DFT results

DFT (LDA) run on C11b TaNi2 finished: mean atomic volume = 12 Å³/atom; vs observed: volume 13.11 Å³/atom (diffraction)